Computed values

Q: What does LDA give for platinum diphosphide in No. 15 (remark: doubtful: it includes the strain energy of another functional's geometry)?
A: The formation enthalpy is -0.62 eV per atom.

Task: estimate the PBEsol result for CdPbSi in No. 194.
Answer: formation enthalpy 0.38 eV per atom

When Ta2O5 (Amm2) is measured, the band gap is 4.0 eV (powder, diffuse reflectance).
Q: What does PW91 give for ditantalum pentoxide in No. 65?
A: The calculated smallest direct gap is 2.837 eV.

Q: What does r2SCAN give for Zr2NTe in No. 25 (biaxial ε_∥ = -3%, (100) plane)?
A: The calculated E_g is 0.00 eV.

Task: estimate the MACE-MPA-0 (machine-learned potential) result for CaScSi in No. 129 (remark: without LO-TO splitting).
Answer: maximum zone-center phonon frequency (no LO-TO splitting) 245 cm-1

Task: estimate the r2SCAN result for NaFe2Ge3O9 in No. 2.
Answer: calculated gap between occupied and unoccupied bands at the sampled k-points (may overestimate the band gap, reported as 0 below 0.1 eV) 0.00 eV

Task: estimate the PBEsol result for Sb3AsS3 in No. 160.
Answer: harmonic mean of the directional hole effective masses 1.046 mₑ

Task: estimate the PBEsol result for ScTaPd2Ga2 in No. 26.
Answer: atomic volume 16.1 A^3/atom